DFT results

formula & space group & case & functional & remark & result & lab value \\
\hline
Ba$_5$Pd$_6$Ge$_6$ & Im-3m, cubic & - & a learned potential, quasi-harmonic to first order, on a structure that the potential relaxed and DFT didn't & - & thermal expansion along c at 300 K by a learned potential 13.7 10⁻⁶/K & - \\
LiSmSe2 & R-3m & - & DD-RSH-CAM & 4f levels left out & computed excess of the least direct gap over the band gap by DD-RSH-CAM 1.17 eV & - \\
Bi2HgS4 & C2/m & - & r²SCAN+rVV10 & - & density 6.20 g/cm³; cohesive energy 2.94 eV/atom & Bi2HgS4 (grumiplucite, C2/m): density = 7 g/cm³ (calculated from X-ray cell) \\
Li$_2$GeSeS$_2$ & Cmc2$_1$, orthorhombic & temperature: 300 & Boltzmann equation in PET-MAD, on a structure that the potential relaxed and DFT didn't & - & mean lattice thermal conductivity at 300 K by the Boltzmann equation in a learned potential 7.01 W/(m K); lattice thermal conductivity in its best direction at 300 K by the Boltzmann equation in a learned potential 11.88 W/(m K); lattice thermal conductivity in its worst direction at 300 K by the Boltzmann equation in a learned potential 3.68 W/(m K); ratio of the best direction's lattice thermal conductivity to the worst's at 300 K by the Boltzmann equation in a learned potential 3.23; mean lattice thermal conductivity with one isotope of each element at 300 K by the Boltzmann equation in a learned potential 7.18 W/(m K); mean width of the phonons, as a share of their frequency, at 300 K by the Boltzmann equation in a learned potential 2.0 % & - \\
rhombohedral CsGeCl$_3$ & - & - & GW (G₀W₀@r²SCAN) & - & computed band gap 3.38 eV & - \\
SnIr2Se2S & Pm & - & r²SCAN+rVV10 & - & density 10.09 g/cm³; energy above competing phases 30 meV/atom; cohesive energy 4.94 eV/atom; states at Fermi level 0.26 per eV per atom & - \\
InI & Cmcm, orthorhombic & - & optB86b-vdW & - & formation energy -0.49 eV/atom & formation enthalpy = -116.3 kJ/mol, or -0.6027 eV/atom (298 K) \\
rock salt CdSe & - & at: X & PBEsol, harmonic & - & lowest optical phonon at Γ (negative if imaginary) by PBEsol 100 cm⁻¹; highest phonon at Γ without the LO shift by PBEsol 100 cm⁻¹; lowest phonon among the waves that double the cell (negative if imaginary) by PBEsol -38 cm⁻¹; most imaginary phonon (negative, or 0 if there is none) by PBEsol -38 cm⁻¹; top of the phonon spectrum by PBEsol 161 cm⁻¹; lowest phonon at X (negative if imaginary) by PBEsol 40 cm⁻¹ & CdSe (wurtzite, P63mc): zone-centre TO phonon = 172 cm⁻¹ (single crystal, E1) \\
NbHSeS & P63mc & - & HSE & - & computed least direct gap 2.65 eV & - \\
Th$_4$SbTe$_3$ & Pm-3m, cubic & wavelength: 800, thickness: 10 & GGA-PBEsol & - & least plasma energy over polarisations 4.90 eV; ratio of the second-greatest to the greatest of the three principal plasma energies 1; reflectance at 800 nm 69 %; plasmonic quality −ε1/ε2 at 800 nm 1.24; lightness L* 61; redness a* 7 & - \\
BaTeF$_6$ & Fdd2, orthorhombic & - & r²SCAN & - & largest coupling of a longitudinal thickness vibration 15.6 %; largest longitudinal piezoelectric strain coefficient 18.3 pC/N; largest longitudinal piezoelectric stress coefficient 0.75 C/m²; largest transverse coefficient e31,f of a clamped film 0.31 C/m²; largest longitudinal piezoelectric voltage coefficient 226.7 mV m/N; largest harvesting figure e31,f²/ε 1.3 GPa & - \\
Sc$_2$InC MAX phase & - & - & r²SCAN & - & density 4.85 g/cm³; cohesive energy 5.20 eV/atom; states at Fermi level 0.26 per eV per atom & - \\
Hg$_2$SeBr$_2$ & I-4m2, tetragonal & - & r²SCAN+D4 & - & density 6.64 g/cm³; energy above competing phases 79 meV/atom & - \\
SrMg$_2$Cd$_2$ & I4/mmm, tetragonal & wavelength: 300, thickness: 10 & PBEsol, for the best-conducting or the mean polarisation & - & energy of the lowest plasmon for the best-conducting or the mean polarisation 8.35 eV & - \\
SrPtGa$_4$Si$_2$ & R-3m, rhombohedral & - & r²SCAN+rVV10, from the Fermi surface & - & mean plasma frequency 3.94 eV & - \\
KNaAl$_2$Se$_4$ & I422, tetragonal & - & r²SCAN+rVV10 & - & volume 24.2 Å³/atom & - \\
Zn$_2$SiO$_4$-I & - & - & r²SCAN & - & density 4.26 g/cm³; energy above competing phases -33 meV/atom; cohesive energy 4.97 eV/atom & density = 3.9 g/cm³ (willemite) \\
NaLi(N3)2 & P3m1 & - & r²SCAN & - & volume 13.8 Å³/atom & - \\
NeAs$_2$ & P6$_3$/mmc, hexagonal & - & r²SCAN+D4 & - & holes' least distance to the next band, among the states near their edge 0.00 eV; hole mass in the lightest direction 0.27 mₑ; holes' distance to the next band at their edge 0.00 eV; mean electron mass within the layers 0.23 mₑ & - \\
Sn2(BO3)Cl & P321 & - & r²SCAN & - & volume 18.2 Å³/atom & - \\
LiCdIn & Pmma & - & r²SCAN & - & density 6.25 g/cm³; energy above competing phases 19 meV/atom; cohesive energy 1.93 eV/atom; states at Fermi level 0.28 per eV per atom & - \\
ordered Rb$_{0.5}$K$_{0.5}$Se & P-62m, hexagonal & - & an independent-particle absorption spectrum (r²SCAN+rVV10, shifted to HSE06's gap) & - & electronic permittivity by independent particles 3.55; long-wave birefringence by independent particles 0.344; long-wave refractive index by independent particles 1.89; computed height of the onset of absorption above the band gap 2.15 eV & - \\
ScAlCO & R-3m, rhombohedral & - & optB86b-vdW & - & magnetic moment 0.00 μB/atom & - \\
Li5MgSi2 & P-4m2 & - & r²SCAN with the coupling to phonons & - & Sommerfeld coefficient γ in r2SCAN 6.05 mJ/(mol K²) & - \\
Li$_2$P$_2$S$_6$ & C2/m, monoclinic & - & r²SCAN & - & volume 21.2 Å³/atom & volume = 20.67 Å³/atom (diffraction) \\
Zn$_2$HfTiN$_4$ & I-4, tetragonal & - & r²SCAN & - & volume 12.7 Å³/atom & - \\
PtTl$_2$Bi$_2$ & P4bm, tetragonal & - & r²SCAN+rVV10 & - & width of the hyperbolic range of photon energy 0.00 eV; chroma C* 3; lightness L* 83; redness a* -2; yellowness b* 2; least plasma energy over polarisations 3.26 eV & - \\
Cs$_2$AgPdCl$_5$ & P4/mmm, tetragonal & - & r²SCAN & - & electron effective mass 0.53 m_e & - \\
Ta$_2$O$_5$ & I4$_1$/amd, tetragonal & temperature: 300 & PET-MAD, anharmonic (SCPH), static frequency at 300 K, on a structure that the potential relaxed and DFT didn't & - & static frequency of the lowest optical mode at Γ at 300 K by SCPH in a learned potential 31 cm⁻¹ & - \\
CuAl2-type Ta$_2$Ni & I4/mcm, tetragonal & - & PBEsol with the coupling to phonons & - & Sommerfeld coefficient γ 11.33 mJ/(mol K²) & - \\
TaNbW & I4mm, tetragonal & - & r²SCAN, for the best-conducting or the mean polarisation & - & energy of the lowest plasmon for the best-conducting or the mean polarisation 14.53 eV & - \\
Sr$_2$SBr$_2$ & P-3m1, trigonal & - & PBEsol's harmonic phonons & - & shift of the gap at 300 K at a fixed lattice -313 meV; signed zero-point shift of the gap at a fixed lattice -168 meV & - \\